Q: What does rev-vdW-DF2 give for In4Bi2Se9 (space group P-1)?
A: The volume per atom is 26.9 A^3/atom.

Task: estimate the r2SCAN result for HfZrN2 (space group C2/m).
Answer: volume per atom 11.8 A^3/atom

Task: estimate the rev-vdW-DF2 result for Ba2Pt2Pd2Sb3 (space group I-4m2).
Answer: volume per atom 25.5 A^3/atom

Q: What does PET-OMat-S (machine-learned potential) give for rhombohedral Sc4RhCu2Al (space group R-3m)?
A: The volume per atom is 17.8 A^3/atom.

Q: What does LDA give for monoclinic CoI3 (space group C2/m)?
A: The volume per atom is 27.3 A^3/atom.

Task: estimate the rVV10 result for triclinic C10H8Br2F2Sb2Pt (space group P-1).
Answer: volume per atom 13.6 A^3/atom

Q: What does PET-OMat-S (machine-learned potential) give for tetragonal Zr2HgSn (space group P4/mmm)?
A: The volume per atom is 21.9 A^3/atom.

Experiment gives unstrained ZnS (P63mc) a volume of 19.81 Å³/atom (diffraction).
Task: estimate the Stillinger-Weber (force field) result for wurtzite ZnS ((11-20) in-plane biaxial strain of +3%).
Answer: volume per atom 20.4 A^3/atom

Task: estimate the PBEsol result for orthorhombic Sc4CSeS2 (space group Imma) (Imma site ordering, fraction of unlike pairs = 62%).
Answer: volume per atom 16.7 A^3/atom

Task: estimate the rev-vdW-DF2 result for trigonal MoTi2S4Se2 (space group P-3m1).
Answer: volume per atom 19.1 A^3/atom

Task: estimate the HSE06 result for rhombohedral ordered Mg0.8Zn0.2S (space group R3m) (under uniaxial strain of +0.75% in the [11-20] direction).
Answer: volume per atom 22.1 A^3/atom

Q: What does PBEsol give for monoclinic TiNb2TaC4 (space group P2/m)?
A: The volume per atom is 10.7 A^3/atom.

Q: What does PBEsol give for stannite Cu2MnSnS4?
A: The volume per atom is 19.6 A^3/atom.

Q: What does MACE-MPA-0 (machine-learned potential) give for NiAgPd2In2 (space group P3m1)?
A: The volume per atom is 16.8 A^3/atom.

Q: What does EAM (force field) give for cubic TiPdNi4 (space group F-43m) (under uniaxial strain of +1.2% in the [001] direction)?
A: The volume per atom is 12.8 A^3/atom.

Q: What does SevenNet-0 (machine-learned potential) give for orthorhombic CoAgCu2 (space group Pmm2)?
A: The volume per atom is 13.1 A^3/atom.